DFT results

## ordered GaAs₀.₈Sb₀.₂ [I4̄m2, #119]
DFT-LDA results
volume: 23.1 Å³ per atom

## N2S3O [Cc], at 2 GPa
r²SCAN+D3(BJ) results
volume: 16.3 Å³ per atom

## V2CuRuNi2Ga2 [C222]
hybrid DFT (HSE06) results
volume: 12.5 Å³ per atom

## SnPbGe₂ [Pmc2₁, #26]
DFT (PBEsol) results
volume: 30.0 Å³ per atom

## wurtzite beryllium selenide, -1.5% biaxial strain in the (11-20) plane
WC results
volume: 16.6 Å³ per atom

## Mg₂Nb₂Se₇ [C2/m, #12]
HISS+SOC results
volume: 28.4 Å³ per atom

## BaLaCuSe4 [I4mm]
MACE-MPA-0 (machine-learned potential) results
volume: 25.6 Å³ per atom

## monoclinic zinc tungsten oxide, +1% uniaxial strain along [010]
DFT (PBEsol) results
volume: 10.9 Å³ per atom
experiment: unstrained ZnWO4 (P2/c): volume 11.03 Å³/atom (diffraction)